CaHfV2O8 [I-4m2]
functional: r²SCAN
atomic volume: 12.5 Å³ per atom

Sr2Pt3ZnAl4 [P-4m2]
functional: r²SCAN
atomic volume: 19.9 Å³ per atom

tetragonal CaAgSn2 [P4/mmm]
functional: r²SCAN
atomic volume: 24.1 Å³ per atom

tetragonal Co5ZnAl2B2 [P4/mbm]
functional: r²SCAN
atomic volume: 10.0 Å³ per atom

LaYGa4 [I-4m2]
functional: r²SCAN
atomic volume: 22.3 Å³ per atom

Cr3Rh5 [Amm2]
functional: r²SCAN
atomic volume: 13.5 Å³ per atom

NH4AlF4 [P42/mbc]
functional: r2SCAN+rVV10
atomic volume: 7.9 Å³ per atom
expt.: volume 8.12 Å³/atom (diffraction)

Ti6NbNi5 [Cmmm]
functional: r²SCAN
atomic volume: 13.9 Å³ per atom

tetragonal MnPtCu2 [P4/mmm]
functional: r²SCAN
atomic volume: 13.3 Å³ per atom

Sr5NpN5 [C2]
functional: r²SCAN
atomic volume: 19.4 Å³ per atom

Ca2CdTeO6 [P21/c]
functional: r²SCAN
atomic volume: 12.8 Å³ per atom

MoAuAl2 [P4/mmm]
functional: r²SCAN
atomic volume: 15.2 Å³ per atom